First-principles data

HSEsol run on Ba₂ZrTiO₆ (P4mm), initial symmetry P4mm finished: calculated band gap Eg = 3.9 eV [experimental value: Ba2ZrTiO6 (alloy, Pm-3m): band gap = 3.3 eV (diffuse reflectance)]
DFT-PBEsol run on HfOsSi (P6̄2m), uniaxially strained by -1.2% along [112̄0] finished: calculated band gap Eg = 0.0 eV
AM05 run on Sc₂AgCu (P4mm) finished: calculated band gap Eg = 0.0 eV
WC run on Y₂GeSiO₇ (Cm), ε = +2% along [001], all other strain components zero finished: calculated band gap Eg = 4.4 eV
DFT-PBEsol run on Cs₂LiVO₄ (Cmc2₁), -2% isotropic strain within the (001) plane finished: calculated band gap Eg = 3.9 eV [experimental value: unstrained Cs2LiVO4 (orthorhombic Cmc21): band gap = 3.7 eV (powder, UV-vis-NIR diffuse reflectance)]
hybrid DFT (HSE06) run on In₄Al₂As₅Sb (Cm), +2% isotropic strain within the (100) plane finished: calculated band gap Eg = 0.7 eV
revPBE run on RuIr (P3m1) finished: calculated band gap Eg = 0.0 eV
HSE06@PBE run on NaLaHf₂O₆ (Amm2), at p = 4 GPa finished: calculated band gap Eg = 5.6 eV
rev-vdW-DF2 run on V₂O₅ (I4/mmm) finished: calculated band gap Eg = 0.0 eV [experimental value: V2O5 (Pmmn): band gap = 2.34 eV]
hybrid DFT (HSE06) run on MgCoO₂ (Pmn2₁) (remark: not the ground state) finished: calculated band gap Eg = 2.7 eV
HSE06@PBE run on Cd₃SeTe₂ (Imm2) finished: calculated band gap Eg = 1.3 eV
HSE06@PBE run on GeSi₅C₆ (P3m1), keeping the SnSi₅C₆ lattice finished: calculated band gap Eg = 2.7 eV